{"formula": "ordered Hf₀.₅Zr₀.₅H₂", "sg": "C2/m", "case": "neutral Nᵢ defect, supercell size: 24 atoms", "xc": "DFT-PBE", "D(E) averaged from about 0.4 eV below to about 0.4 eV above EF [states/eV per atom]": 0.281}
{"formula": "hcp cobalt metal", "sg": "P6₃/mmc", "case": "Fe(Co) defect, 6.25% Fe doping, -3% biaxial strain in the (0001) plane", "xc": "DFT (r2SCAN)", "D(E) averaged from about 0.4 eV below to about 0.4 eV above EF [states/eV per atom]": 0.852, "spin polarisation near the Fermi level [%]": -73.77, "cell spin magnetic moment [μB]": 28.65, "max. atomic spin moment ms [μB]": 2.809}
{"formula": "HfTaSe₂Te₂", "sg": "Pm", "xc": "DFT (LDA)", "D(E) averaged from about 0.4 eV below to about 0.4 eV above EF [states/eV per atom]": 0.452}
{"formula": "TaMoSTe₃", "sg": "P3m1", "case": "Bi(Te) defect (site 3 of 3), 16.7% Bi-doped", "xc": "DFT (LDA)", "remark": "doubtful: the average over energy may be far from the value at the Fermi level itself, and can even change the other way", "D(E) averaged from about 0.4 eV below to about 0.4 eV above EF [states/eV per atom]": 0.627}
{"formula": "WCrSi₄", "sg": "C2/m", "case": "Co(Cr) defect, substituted fraction x = 1/6", "xc": "DFT (LDA)", "D(E) averaged from about 0.4 eV below to about 0.4 eV above EF [states/eV per atom]": 0.218}
{"formula": "ordered TaMo₀.₅W₀.₅S₄", "case": "2D form", "xc": "optB88-vdW", "D(E) averaged from about 0.4 eV below to about 0.4 eV above EF [states/eV per atom]": 0.406, "mixing enthalpy ΔH_mix with respect to TaWS₄ and TaMoS₄ in the same 2D structure [meV/atom]": -0.889}
{"formula": "Nb7MoN8", "sg": "Pmm2", "xc": "DFT (r2SCAN)", "D(E) averaged from about 0.4 eV below to about 0.4 eV above EF [states/eV per atom]": 0.180}
{"formula": "HfTa2WO8", "sg": "P-1", "xc": "DFT-PBEsol", "D(E) averaged from about 0.4 eV below to about 0.4 eV above EF [states/eV per atom]": 0.488}
{"formula": "SnSi₃CGe₃", "sg": "Pmm2", "case": "In(Sn) defect, substituted fraction x = 1/4", "xc": "DFT (r2SCAN)", "D(E) averaged from about 0.4 eV below to about 0.4 eV above EF [states/eV per atom]": 0.128}
{"formula": "RhCoAl₂", "sg": "P4/mmm", "case": "Zn(Co) defect, 25% Zn-doped", "xc": "PW91", "D(E) averaged from about 0.4 eV below to about 0.4 eV above EF [states/eV per atom]": 0.430, "spin polarisation near the Fermi level [%]": 6.43, "cell spin magnetic moment [μB]": 1.366, "max. atomic spin moment ms [μB]": 0.484}
{"formula": "C16 Zr₂Rh", "xc": "DFT (r2SCAN)", "D(E) averaged from about 0.4 eV below to about 0.4 eV above EF [states/eV per atom]": 1.201}
{"formula": "Hf₂ZrCN₂", "sg": "P3̄m1", "case": "neutral V(N) defect, supercell size: 24 atoms", "xc": "DFT (r2SCAN)", "D(E) averaged from about 0.4 eV below to about 0.4 eV above EF [states/eV per atom]": 0.264}
{"formula": "SbNbS₄", "sg": "P3m1", "case": "Mo(Nb) defect, substituted fraction x = 1/4", "xc": "DFT (LDA)", "D(E) averaged from about 0.4 eV below to about 0.4 eV above EF [states/eV per atom]": 0.484}
{"formula": "YAl₂ (yttrium dialuminide)", "sg": "Fd3̄m", "case": "Sn(Al) defect, substituted fraction x = 1/16", "xc": "revTPSS", "D(E) averaged from about 0.4 eV below to about 0.4 eV above EF [states/eV per atom]": 0.469}
{"formula": "TaGa2Ag", "sg": "Fmmm", "xc": "DFT-PBEsol", "D(E) averaged from about 0.4 eV below to about 0.4 eV above EF [states/eV per atom]": 0.849}
{"formula": "AlB2-type molybdenum diboride", "case": "neutral V(Mo) defect, supercell size: 24 atoms", "xc": "DFT (LDA)", "D(E) averaged from about 0.4 eV below to about 0.4 eV above EF [states/eV per atom]": 0.463}
{"formula": "ordered Hf₁.₅Ti₁.₅CN₂", "sg": "Cm", "case": "neutral V(Hf) defect (next to 3 C and 3 N), supercell size: 36 atoms", "xc": "DFT-PBEsol", "D(E) averaged from about 0.4 eV below to about 0.4 eV above EF [states/eV per atom]": 0.242}
{"formula": "ordered Zr₀.₅Ti₀.₅Si₂", "sg": "Amm2", "case": "neutral V(Si) defect (site 1 of 4), supercell size: 30 atoms", "xc": "DFT (r2SCAN)", "D(E) averaged from about 0.4 eV below to about 0.4 eV above EF [states/eV per atom]": 0.280}
{"formula": "fluorite-type Al₂Cu", "case": "Au(Cu) defect, substituted fraction x = 1/8", "xc": "WC", "D(E) averaged from about 0.4 eV below to about 0.4 eV above EF [states/eV per atom]": 0.278}
{"formula": "SnCuO₂", "case": "2D form", "xc": "DFT (r2SCAN)", "remark": "doubtful", "D(E) averaged from about 0.4 eV below to about 0.4 eV above EF [states/eV per atom]": 0.267}
{"formula": "ZrTa₂Nb₃N₆", "sg": "Cm", "case": "neutral V(N) defect (next to 3 Nb and 3 Ta), supercell size: 36 atoms", "xc": "AM05", "D(E) averaged from about 0.4 eV below to about 0.4 eV above EF [states/eV per atom]": 0.315}
{"formula": "Ti₅NbN₆", "sg": "C2/m", "xc": "r2SCAN+SOC", "D(E) averaged from about 0.4 eV below to about 0.4 eV above EF [states/eV per atom]": 0.406}
{"formula": "MnFeCoSi", "sg": "F-43m", "measured": "ordered moment = 2.22 μB (polycrystal, for Mn, 295 K, XMCD sum rules)", "xc": "DFT-PBEsol", "D(E) averaged from about 0.4 eV below to about 0.4 eV above EF [states/eV per atom]": 0.921, "spin polarisation near the Fermi level [%]": 25.09, "max. atomic spin moment ms [μB]": 2.377}
{"formula": "ZrNb₂CN₂", "sg": "C2/m", "case": "Sc(Zr) defect, substituted fraction x = 1/5", "xc": "DFT-PBEsol", "D(E) averaged from about 0.4 eV below to about 0.4 eV above EF [states/eV per atom]": 0.387}
{"formula": "RuRhAgAl", "sg": "F4̄3m", "xc": "DFT-PBE", "D(E) averaged from about 0.4 eV below to about 0.4 eV above EF [states/eV per atom]": 1.120}
{"formula": "ordered Sn₀.₂₅Si₀.₇₅", "sg": "R3̄m", "case": "neutral V(Si) defect (next to 4 Si), supercell size: 32 atoms", "xc": "DFT-PBEsol", "D(E) averaged from about 0.4 eV below to about 0.4 eV above EF [states/eV per atom]": 0.181}
{"formula": "Si₃CGe₂", "sg": "P3m1", "case": "P(Ge) defect (site 2 of 2), 12.5% P-doped", "xc": "DFT-PBEsol", "D(E) averaged from about 0.4 eV below to about 0.4 eV above EF [states/eV per atom]": 0.185}
{"formula": "ZrNi₂", "sg": "Fd3̄m", "case": "Ag(Ni) defect, substituted fraction x = 1/16", "xc": "RPBE", "D(E) averaged from about 0.4 eV below to about 0.4 eV above EF [states/eV per atom]": 1.032}
{"formula": "ThNi2B2C", "sg": "I4/mmm", "xc": "DFT (r2SCAN)", "D(E) averaged from about 0.4 eV below to about 0.4 eV above EF [states/eV per atom]": 0.496}
{"formula": "PtPd₂", "sg": "P3̄m1", "case": "neutral V(Pd) defect (next to 6 Pd and 6 Pt), supercell size: 24 atoms", "xc": "PBE+D3(BJ)-ATM", "remark": "doubtful", "D(E) averaged from about 0.4 eV below to about 0.4 eV above EF [states/eV per atom]": 1.506}
{"formula": "Ru₂IrCuAl₄", "sg": "Pmmm", "case": "neutral V(Ir) defect, supercell size: 32 atoms", "xc": "DFT-PBE", "D(E) averaged from about 0.4 eV below to about 0.4 eV above EF [states/eV per atom]": 0.324}
{"formula": "tetragonal tungsten silicide", "xc": "DFT (LDA)", "D(E) averaged from about 0.4 eV below to about 0.4 eV above EF [states/eV per atom]": 0.125}